formula & symmetry & case & theory & remark & result & experiment \\
\hline
Te$_{2}$Y & P4/nmm, No. 129 & - & r²SCAN & - & volume 29.4 A^3/atom & - \\
Cl$_{3}$HRb$_{6}$ & P3m1, No. 156 & - & r2SCAN+rVV10 & - & E$_{f}$ -1.39 eV per atom & - \\
GeLi$_{2}$S$_{4}$Sn & C2, No. 5 & - & r2SCAN+rVV10 & - & density ρ 3.32 g/cm3; energy above the lowest-energy combination of other phases 19 meV/atom; atomisation energy per atom 3.77 eV per atom & - \\
TiCoSb & F-43m & element: Sb, at: X & a learned potential, harmonic, on a structure that the potential relaxed and DFT didn't & - & lowest Γ-point optical phonon frequency from a machine-learned potential (negative if imaginary) 237 cm⁻¹; MLIP highest zone-center phonon frequency without the non-analytical correction 266 cm⁻¹; lowest phonon frequency at cell-doubling wavevectors from a machine-learning potential (negative if imaginary) 115 cm⁻¹; most negative phonon frequency (MLIP, 0 if no imaginary modes) 0 cm⁻¹; phonon ω$_{max}$ (MLIP) 324 cm⁻¹; average phonon frequency from a machine-learning interatomic potential 211 cm⁻¹ & highest zone-centre phonon = 264 cm⁻¹ (half-Heusler, 300 K, Raman spectroscopy) \\
BrCl$_{2}$CsSc & Cmcm, No. 63 & - & r2SCAN+rVV10, for the best-conducting or the mean polarisation & - & photon energy at which the imaginary part of the interband dielectric function reaches 1 (highest-conductivity polarization or polarization average) 0.37 eV; first plasmon energy E$_{p}$ (best-conducting or mean polarisation) 1.88 eV & - \\
LiO$_{4}$PV & Pnma, No. 62 & - & derived from harmonic phonons (r2SCAN+U, with PBEsol+U's Born charges) & - & harmonic volumetric heat capacity at 298 K (r2SCAN+U) 2.67 MJ/(m³·K) & - \\
Cs$_{2}$O$_{3}$Sn$_{2}$ & I4/mmm, No. 139 & - & r2SCAN+rVV10 & - & hole effective mass in the heaviest direction 0.56 m0; VB1–VB2 splitting at the VBM 0.57 eV; smallest vertical gap to the next band up among states near the conduction band edge 0.00 eV; smallest separation ΔE$_{min}$ to the next band for near-edge hole states 0.46 eV; splitting between the spin-up and spin-down conduction band minima 0.00 eV; magnitude of the exchange splitting of the valence band edge 0.00 eV & - \\
Al$_{2}$Be$_{3}$F$_{14}$Na$_{2}$ & P1, No. 1 & - & r2SCAN+rVV10 & - & wavenumber of the lowest optical phonon at the Γ point 38 cm⁻¹; highest Γ-point phonon frequency including LO–TO splitting 953 cm⁻¹ & - \\
PdTe$_{4}$Y$_{5}$ & Cmcm, No. 63 & nonmagnetic calculation & r²SCAN & - & E$_{f}$ -1.40 eV per atom & - \\
ScZr & Fd-3m & - & r2SCAN+rVV10 & - & E$_{f}$ 0.09 eV per atom & - \\
ordered BaMg$_{0.25}$Cd$_{0.75}$ & Im$\bar{3}$m, No. 229 & - & r²SCAN & - & total magnetic moment per atom 0.00 μB per atom & - \\
Cu$_{3}$PSSe$_{3}$ & Pmn2$_{1}$, No. 31 & - & DD-r2SCANH with spin-orbit coupling & - & DD-r²SCANH direct–fundamental gap difference E$_{g}$,dir − E$_{g}$ 0.00 eV & - \\
Ag$_{4}$BrSbSe$_{4}$ & I$\bar{4}$, No. 82 & - & r2SCAN+rVV10 & - & volume 25.7 A^3/atom & - \\
CNb$_{2}$P MAX phase & - & - & r2SCAN+rVV10 & - & transport spin polarization (negative if minority spins dominate) 0.0 %; rms electron velocity at the Fermi level 6.45 10⁵ m/s; lowest intraband plasma frequency over all polarization directions 4.98 eV; ρλ product 12.3 10⁻¹⁶ Ω m²; product of bulk resistivity and mean free path along the most favourable axis 11.4 10⁻¹⁶ Ω m²; highest ρλ among the transport axes 12.9 10⁻¹⁶ Ω m² & - \\
S$_{4}$SrTa$_{2}$ & Imm2, No. 44 & - & r²SCAN & - & density ρ 6.57 g/cm3 & - \\
BF$_{3}$O$_{3}$Pb$_{3}$ & P1, No. 1 & - & r²SCAN & - & density ρ 6.91 g/cm3; atomisation energy per atom 4.73 eV per atom & - \\
NiPaSn & F$\bar{4}$3m, No. 216 & - & r²SCAN & - & total magnetic moment per atom 0.28 μB per atom & - \\
O$_{8}$ScSe$_{2}$V & P2$_{1}$/c, No. 14 & - & r2SCAN+rVV10 & - & volume 13.1 A^3/atom & volume = 14.49 Å³/atom (298 K, diffraction) \\
Cl$_{4}$ILi & C2/c, No. 15 & - & r2SCAN+D4 & - & calculated electronic band gap 2.38 eV & - \\
Cl$_{2}$Hg & Pnma, No. 62 & - & r²SCAN & - & ε$_{inf}$ 3.66 & - \\
F$_{2}$HKZn & P4/mmm, No. 123 & - & r²SCAN & - & total magnetic moment per atom 0.00 μB per atom & - \\
AsK$_{2}$P$_{2}$ & Fmmm, No. 69 & - & r2SCAN+rVV10 & - & total magnetic moment per atom 0.00 μB per atom & - \\
BCaO$_{4}$Y & R32, No. 155 & - & r²SCAN & - & E$_{f}$ -3.32 eV per atom & - \\
ClHHf & R$\bar{3}$m, No. 166 & - & r2SCAN+rVV10 & - & smallest principal value of ħω_p 1.32 eV; α$_{sol}$ (flat surface) 56 %; plasmonic quality factor −ε$_{1}$/ε$_{2}$ at 633 nm 0.00; optical reflectivity at a wavelength of 633 nm 35 %; visible light transmission (VLT) at 10 nm film thickness 59 %; reflectivity difference ΔR between polarisations at λ = 633 nm 18 points & - \\
trigonal F$_{6}$Li$_{2}$Zr & - & - & HSE & - & calculated electronic band gap 9.05 eV & - \\
EuRbS$_{4}$ & P4/nbm, No. 125 & - & r2SCAN+rVV10 & - & E$_{f}$ -1.29 eV per atom & - \\
La3Au3Sb4 & I-43d & - & r2SCAN+rVV10 & - & E$_{f}$ -1.09 eV per atom & - \\
VO(OH)2 & C2/c & - & r2SCAN+D4 & - & volume 8.4 A^3/atom & - \\
Cs$_{2}$PbSe$_{2}$ & Pm, No. 6 & - & GGA-PBE & - & density ρ 4.57 g/cm3; energy above the lowest-energy combination of other phases 31 meV/atom; atomisation energy per atom 2.77 eV per atom & - \\
B2 RhGa & Pm-3m & - & r²SCAN & - & density ρ 10.59 g/cm3; energy above the lowest-energy combination of other phases -59 meV/atom; atomisation energy per atom 4.87 eV per atom; D(E$_{F}$) 0.30 per eV per atom & - \\
Cl$_{2}$PZr$_{2}$ & R$\bar{3}$m, No. 166 & - & r2SCAN+rVV10 & - & E$_{f}$ -1.78 eV per atom & - \\
Er$_{2}$Mg$_{3}$Th$_{3}$ & Im$\bar{3}$m, No. 229 & - & r²SCAN & 4f levels left out & calculated electronic band gap 0.00 eV & - \\